- trigonal MoTl$_2$O$_4$: r2SCAN average net Bader charge per Tl atom 0.82 e, average net Bader charge per Mo atom 2.66 e, average net Bader charge per O atom -1.07 e
- Mn$_4$Ge$_7$ (space group P$\bar{4}$c2, #116): r2SCAN V/N 14.8 Å^3/atom
- Ga$_3$Co$_4$Ge (space group R3, #146): r2SCAN V/N 12.2 Å^3/atom
- Sn$_3$PdRh$_2$Mg$_3$ (space group P$\bar{6}$2m, #189): r2SCAN elastic modulus c$_{11}$ 190 GPa, elastic modulus c$_{12}$ 77.8 GPa, elastic modulus c$_{13}$ 77.8 GPa, elastic modulus c$_{33}$ 121 GPa, elastic modulus c$_{44}$ 40.4 GPa
- ULi$_2$Se$_3$ (space group Cmmm, #65): r2SCAN effective mass of electrons 8.60 m₀
- Nb2Pd4Au3 (space group C2/m): r2SCAN average net Bader charge per Nb atom 1.54 e, average net Bader charge per Pd atom -0.35 e, average net Bader charge per Au atom -0.56 e
- PtLaGe (space group P$\bar{6}$m2, #187): r2SCAN average net Bader charge per La atom 1.66 e, average net Bader charge per Pt atom -1.29 e, average net Bader charge per Ge atom -0.37 e
- WYbRa$_2$O$_6$ (space group Fm$\bar{3}$m, #225): r2SCAN+U V/N 15.2 Å^3/atom
- Pt$_5$MnSb (space group P4/mmm, #123): r2SCAN absolute value of the spin moment μ$_S$ at the Mn site (SOC included) 4.14 μB, total spin magnetization with SOC 4.56 μB per formula unit
- C$_2$HK$_5$N$_4$ (space group P4/ncc, #130): r2SCAN+rVV10 incompressibility 30 GPa
- KCrSnSe4 (space group Pm): r2SCAN+rVV10 shifted to the HSE06 gap n(589 nm, E ⊥ ab) 2.69, refractive index at 589 nm for light polarized along b 3.17, refractive index along the a axis at 589 nm 3.19
- Ga$_5$NiU (space group P4/mmm, #123): r2SCAN V/N 17.3 Å^3/atom [expt.: volume = 17.32 Å³/atom (diffraction)]
- Zr3Ru4In (space group R-3m): r2SCAN electric field gradient V$_{zz}$ at In 1.20 ×10²¹ V/m², In quadrupolar asymmetry parameter η$_Q$ 0.00, abs(C$_Q$) for In 22.3 MHz, highest In NQR frequency 3.72 MHz
- YFe3Ge2 (space group P63/mmc): r2SCAN average net Bader charge per Y atom 1.67 e, average net Bader charge per Fe atom 0.04 e, average net Bader charge per Ge atom -0.90 e
- Zn$_3$O$_9$S$_2$ (space group Cmcm, #63): r2SCAN electric field gradient V$_{zz}$ at S -0.23 ×10²¹ V/m², S quadrupolar asymmetry parameter η$_Q$ 0.55, abs(C$_Q$) for S 0.390 MHz, highest S NQR frequency 0.205 MHz
- BiCoYLa$_2$ (space group P4/mmm, #123): r2SCAN+rVV10 ε$_2$ at 0.5 eV excluding the intraband (Drude) term 21, ε$_2$ at 0.75 eV excluding the intraband (Drude) term 27, ε$_2$ at 1 eV excluding the intraband (Drude) term 25, ε$_2$ at 1.25 eV excluding the intraband (Drude) term 22, ε$_2$ at 1.5 eV excluding the intraband (Drude) term 17, ε$_2$ at 2 eV excluding the intraband (Drude) term 16